formula & space group & case & method & remark & cell volume per atom [A^3/atom] & expt. \\
\hline
trigonal SnSi$_2$Ge$_3$ & P3m1, no. 156 & biaxially strained by -0.5% in the (0001) plane & r²SCAN & - & 23.4 & - \\
α′-Ag$_3$In & Pm$\bar{3}$m, no. 221 & - & r²SCAN & - & 18.4 & volume = 17.79 Å³/atom (diffraction) \\
monoclinic C$_7$Sn & Cm, no. 8 & - & GFN1-xTB (tight binding) & doubtful: it relaxed to a cell whose proportions differ from the given one's by over 8% & 9.1 & - \\
orthorhombic TaRe & Cmmm, no. 65 & +0.5% [010] uniaxial strain & GGA-PBE & - & 16.3 & - \\
CrSSe & P3m1 & -3% biaxial strain in the (0001) plane & rev-vdW-DF2 & - & 17.9 & - \\
orthorhombic BaCuF$_4$ & Cmc2$_1$, no. 36 & -3% [001] uniaxial strain & r²SCAN & doubtful: this method may have relaxed the cell to another structure than the given one & 14.0 & unstrained BaCuF4 (Cmc21): volume = 14.46 Å³/atom (diffraction) \\
PtNiGeSi & Pm & - & GGA-PBE & - & 14.6 & - \\
Zn3Sb2 & Pn-3m & - & GGA-PBEsol & - & 24.2 & - \\
trigonal TiS$_2$ & P$\bar{3}$m1, no. 164 & biaxially strained by +1.5% in the (0001) plane & r2SCAN+rVV10 & - & 19.7 & unstrained TiS2 (P-3m1): volume = 18.96 Å³/atom (diffraction) \\
delafossite LuAgO$_2$ & - & - & optB88-vdW & doubtful: the cell isn't fully relaxed & 15.9 & - \\
rhombohedral Sc$_3$GaAl$_4$O$_{12}$ & R3, no. 146 & - & SevenNet-l3i5 (machine-learned potential) & - & 9.9 & - \\
tetragonal BaSrZr$_2$O$_6$ & P4/mmm, no. 123 & biaxially strained by -1.6% in the (110) plane & rigid-ion Morse (force field) & - & 14.3 & - \\